First-principles data

crystal & space group & case & theory & result & experiment \\
\hline
indium gallium phosphide (InGaP2) & P-4m2 & in the InGaAs2 lattice & PBE0 & theoretical direct gap Eg,dir 1.627 eV & unstrained Ga0.5In0.5P (alloy, F-43m): band gap = 1.9 eV (298 K, direct, random alloy (disordered Ga/In)) \\
nickel monosilicide & Pmmn & - & r²SCAN & cell length a 2.948 Å; lattice constant b 3.284 Å; c-axis length 4.671 Å; theoretical density 6.374 g cm⁻³; average nearest-neighbor distance ⟨dNN⟩ 2.335 Å & a = 3.021 Å (synchrotron powder XRD, on the paper's own axes); NiSi (orthorhombic, Pnma): density = 5.92 g/cm³ (theoretical density) \\
In2Ag3Bi2 intermetallic & C2/m & - & PET-OMat-S (machine-learned potential) & V/N 24.8 A^3/atom & - \\
calcium copper oxychloride & I4/mmm & biaxially strained by +1% in the (001) plane & PET-OMAD-S (machine-learned potential) & V/N 15.7 A^3/atom & unstrained Ca2CuO2Cl2 (I4/mmm): volume = 15.99 Å³/atom (diffraction) \\